r2SCAN+D3(BJ)-ATM gives a neutral vacant Cs site in Cs₂NaTlF₆ [Fm3̄m, No. 225] (40-atom host supercell, chemical potentials taken from the elemental phases) an E_form of 7.49 eV.
PBEsol gives AgAl₅Se₈ [P4̄2m, No. 111] a volume of 24.2 Å3/atom.
LDA predicts that LaNiGeN(100) surface [P4/nmm, No. 129] (5.7 Å thin film) (remark: doubtful: it includes the strain energy of another functional's geometry) has a surface energy σ of 1.57 J/m².
HSE06 gives the (110) surface of Sr2Zn3 [Cmce] (5.0 Å film) an electronic density of states near the Fermi level (within about 0.2 eV) of 0.500 states/eV per atom.
LDA predicts that Ti₂NbRh₃(110) surface [P4/mmm, No. 123] (8.2 Å thin film) has an E_vac − E_F of 4.49 eV.
PBEsol predicts that CaMgGe(100) surface [P4/nmm, No. 129] (13.1 Å thin film) has a surface energy σ of 0.93 J/m².
PBEsol gives a neutral In vacancy (6-fold site) in MgSnIn4Se8 [R3m] (28-atom cell, from the pure elements) an E_form of 1.54 eV.
r2SCAN gives HfCoSi(010) surface [Pnma, No. 62] (7.6 Å thin film) an E_vac − E_F of 4.42 eV.
PBEsol gives a neutral Pd antisite on the Pt site in Ca₂PtPd₃Al₄ [P4̄m2, No. 115] (40 atoms per supercell) an electronic density of states near the Fermi level (within about 0.4 eV) of 0.493 states/eV per atom.
HSE06 predicts that MnPt4Co3Ni [Imm2] has an electronic density of states near the Fermi level (within about 0.4 eV) of 0.390 states/eV per atom, a spin polarization around the Fermi energy of -4.58 % and a largest atomic spin magnetic moment of 4.163 μ_B.
MS1 gives NbV3O10 [Pm] (remark: doubtful: it includes the strain energy of another functional's geometry) an energy of mixing ΔE_mix (reference states: V₂O₅ and Nb₂O₅, both in space group P21/m) of 13.77 meV atom⁻¹.
PBEsol gives the (100) surface of LaNiGe [P4/nmm] (4.2 Å film) a surface energy σ of 1.17 J/m².
MACE-MPA-0 (machine-learned potential) gives the (001) surface of LiLaGe2 [Pnma] (10.8 Å film) a surface energy σ of 0.91 J/m².
PBEsol predicts that Al6AsN5 [P31m] has an extinction coefficient k at 193 nm of 1.707, a static refractive index n(0) averaged over directions of 2.426 and a double refraction (n_e − n_o) of 0.091.
HSE12 predicts that Ti₂MoAl₃(100) surface [Cmmm, No. 65] (6.1 Å thin film) (remark: doubtful: it includes the strain energy of another functional's geometry) has a surface energy σ of 1.90 J/m².
r2SCAN gives CdTe(010) surface [Pbca, No. 61] (4.6 Å thin film) a CBM depth below vacuum of 3.23 eV. In the lab, CdTe (F-43m) shows an electron affinity of 4.28 eV.
PET-OMat-S (machine-learned potential) predicts that a substitutional Y atom in Cr [Im3̄m, No. 229] (1/32 substitution) has an energy of substitution of 3.65 eV.
AM05 predicts that a neutral vacant Ga site in RuGa₂Al₆ [P31m, No. 157] (27-atom host supercell, chemical potentials taken from the elemental phases) (remark: doubtful: it includes the strain energy of another functional's geometry) has an E_form of 1.48 eV.
HSE06 predicts that Co3Ga2SnGe [C2/c] has a net spin moment of 0.37 Bohr magnetons per atom.
HSE06 predicts that AgCu₂ [C2/m, No. 12] has an electronic density of states near the Fermi level (within about 0.4 eV) of 0.244 states/eV per atom.
r2SCAN+D3(BJ) predicts that substitutional Pb on the Sn site in WSnS₂Se₂ [P6̄m2, No. 187] (1/4 substitution) has an electronic density of states near the Fermi level (within about 0.4 eV) of 0.325 states/eV per atom.
PBEsol predicts that a neutral Se vacancy in YPd3Se4 [Pm-3n] (32-atom cell, from the pure elements) has an E_form of 2.44 eV.
RS-DDH predicts that substitutional O on the F site in CsSrF₃ [Pm3̄m, No. 221] (1/21 substitution) has a calculated maximum bandgap in the neighbourhood of the Fermi energy of 6.759 eV, a calculated energy of the lowest unoccupied state relative to the highest occupied state of 6.759 eV, a net spin magnetization integrated over the cell of 1 μ_B and a largest atomic spin magnetic moment of 0.929 μ_B.
HSE06 gives a neutral vacant S site (site 1 of 4) in ordered Cd₀.₂₅Zn₀.₇₅S [Cm, No. 8] (32-atom host supercell, chemical potentials taken from the elemental phases) an E_form of 3.42 eV.